Computed values

B6N3AsP2 in Cm, (001) in-plane biaxial strain of +2%; GGA-PBEsol; lattice constant a: 15.50 Å; lattice constant b: 2.952 Å; lattice constant c: 4.805 Å; density: 3.681 g/cm³; mean distance to the nearest neighbour: 1.697 Å; shortest distance from B to its first shell of neighbours: 1.573 Å
Hf5C2N3 in C2/m; LAK; theoretical band gap: 0.00 eV
tungsten carbide in R3m, (0001) in-plane biaxial strain of -1.2%; rev-vdW-DF2; lattice constant a: 2.918 Å; lattice constant c: 16.77 Å; density: 15.78 g/cm³; mean distance to the nearest neighbour: 2.180 Å; shortest distance from C to its first shell of neighbours: 2.165 Å; longest distance from C to its first shell of neighbours: 2.202 Å; vs expt.: unstrained WC (hexagonal, P-6m2): density 15.77 g/cm³ (X-ray density)
In3GaTe2Se2, 2D form, uniaxial strain ε_yy = +2%, y in-plane and ⊥ shortest lattice vector; PBE+D3; mean electron mass: 0.18 m_e
HfMoN2 in P-6m2, (11-20) in-plane biaxial strain of +1.5%; CHGNet 0.3.0 (machine-learned potential); energy relative to the unstrained cell: 1.856 meV/atom; mean in-plane stress, positive in tension: 2.208 GPa
ordered MgS0.875Se0.125 in P3m1, -1% axial strain in the [0001] direction; r²SCAN; mean electron mass: 0.27 m_e
Pd2AuHg in Fm-3m; GGA-PBEsol; volume: 16.5 Å³/atom
ordered GaTe0.25Se0.75 in P-3m1, sheared by +6.75% between the [11-20] and [0001] axes; r2SCAN+D4; theoretical smallest direct gap: 1.046 eV
CoCuAl2 in P4/mmm; GGA-PBEsol; energy of formation: -0.42 eV/atom
nickel in Fm-3m; GGA-PBEsol; bulk modulus: 226 GPa; vs expt.: bulk modulus 186 GPa
tungsten dinitride in Fd-3m, ε = +4.5% along [001], all other strain components zero; GGA-PBE; lowest optical phonon at the zone centre (negative if imaginary): 153.7 cm⁻¹
Ba2LaNbO6 in C2/m, (001) in-plane biaxial strain of -3.6%; HSE06@PBE; theoretical smallest direct gap: 5.119 eV